First-principles data

When rhombohedral ordered In0.5Al0.5P0.5As0.5 (R3m) is calculated with DFT (PBEsol) (remark: without LO-TO splitting), the top optical phonon is 413 cm⁻¹. When trigonal LaSc2N3 (P-3m1) is calculated with DFT (PBE) (remark: without LO-TO splitting), the top optical phonon is 564 cm⁻¹. We ran DFT (PBE) on cubic perovskite strontium hafnate (remark: without LO-TO splitting) and found that its top optical phonon is 579 cm⁻¹. When tetragonal CuInSn (I4mm) is calculated with PET-OMat-S (machine-learned potential) (remark: without LO-TO splitting), the top optical phonon is 115 cm⁻¹. We ran r2SCAN meta-GGA on CuPt-ordered InGaSb2 (R3m) (-0.75% biaxial strain in the (0001) plane) (remark: without LO-TO splitting) and found that its top optical phonon is 209 cm⁻¹. We ran DFT (PBEsol) on tetragonal CSi3 (P-4m2) (remark: without LO-TO splitting) and found that its top optical phonon is 626 cm⁻¹. We ran DFT-LDA on tetragonal ordered Zn0.5Cd0.5Te (P-4m2) (+2.4% biaxial strain parallel to (001)) (remark: without LO-TO splitting) and found that its top optical phonon is 173 cm⁻¹. When RbBiTe2 (P63/mmc) is calculated with MACE-MPA-0 (machine-learned potential) (remark: without LO-TO splitting), the top optical phonon is 154 cm⁻¹. We ran DFT (PBE) on Tl3ClBr2 (P-6m2) (remark: without LO-TO splitting) and found that its top optical phonon is 132 cm⁻¹. We ran SevenNet-l3i5 (machine-learned potential) on trigonal InAl2As3 (P3m1) (+2.4% axial strain along [0001] at fixed cross-section) (remark: without LO-TO splitting) and found that its top optical phonon is 328 cm⁻¹. We ran MACE-MPA-0+D3(BJ) (machine-learned potential) on Ca2ZrSnO6 (R3m) (remark: without LO-TO splitting) and found that its top optical phonon is 806 cm⁻¹. When 2H-tin(IV) sulfide (P-3m1) (+1% biaxial strain parallel to (0001)) is calculated with DFT-LDA (remark: without LO-TO splitting), the top optical phonon is 329 cm⁻¹. In the lab, unstrained SnS2 (P-3m1) shows a highest zone-centre phonon of 339 cm⁻¹ (single crystal, room-temperature far-infrared reflectivity).